Calculations on In2Cu (P-3m1, No. 164) with WC (remark: doubtful) yield an average v_F of 10.61 10⁵ m/s.
Calculations on CsAu2 (P6/mmm, No. 191) with DFT (PBE) (remark: doubtful) yield an average v_F of 9.355 10⁵ m/s.
With r2SCAN meta-GGA, we obtain for B2 ScCu (Pm-3m, No. 221) (remark: doubtful) an average v_F of 5.403 10⁵ m/s.
Calculations on SrSn (Cmcm, No. 63) with DFT-LDA (remark: doubtful) yield an average v_F of 3.754 10⁵ m/s.
Calculations on nickel(II) telluride (P63/mmc, No. 194) (using the PdTe cell parameters) with r2SCAN meta-GGA yield an average v_F of 4.278 10⁵ m/s, a spin polarization ratio near the Fermi energy of -3.66 % and a maximum site-projected spin moment of 0.151 Bohr magnetons.
Calculations on breithauptite (nickel antimonide) (P63/mmc, No. 194) (at 15 gigapascals) with WC (remark: doubtful) yield an average v_F of 6.864 10⁵ m/s.
Calculations on cubic rhenium trioxide (-3% equibiaxial strain in (111)) with r2SCAN meta-GGA yield an average v_F of 9.107 10⁵ m/s, a Drude plasma energy ħω_p averaged over directions of 5.998 eV, a basal-plane Drude plasma energy ħω_p of 5.909 eV, a c-axis Drude plasma frequency of 6.175 eV, an orientationally averaged ρλ figure of merit of 12.64 10⁻¹⁶ Ω m² and an ab-plane ρ × λ of 12.87 10⁻¹⁶ Ω m². Measurements on ReO3 (Pm-3m) find a plasma energy of 5.5 eV (by Drude analysis of optical data, on a bulk sample). Measurements on unstrained ReO3 (Pm-3m) find a plasma energy of 5.5 eV.
Calculations on B11 TiAg (P4/nmm) with DFT (PBEsol) (remark: doubtful) yield an average v_F of 2.571 10⁵ m/s.
Calculations on Sn2CuIn (P-6m2, No. 187) with DFT (PBE) (remark: doubtful) yield an average v_F of 10.43 10⁵ m/s.
Calculations on 3C-elemental silver with DFT (PBE) yield an average v_F of 13.88 10⁵ m/s.
Calculations on Pd3Pb (Pm-3m, No. 221) with DFT-LDA yield an average v_F of 2.172 10⁵ m/s, a G_H of 57.32 GPa, a Hill-averaged Young's modulus of 155.3 GPa, an elastic constant C11 of 231.2 GPa, an elastic constant C12 of 151.0 GPa and an elastic constant C44 of 72.82 GPa.
Calculations on hexagonal close-packed magnesium metal with r2SCAN meta-GGA (remark: doubtful) yield an average v_F of 9.239 10⁵ m/s.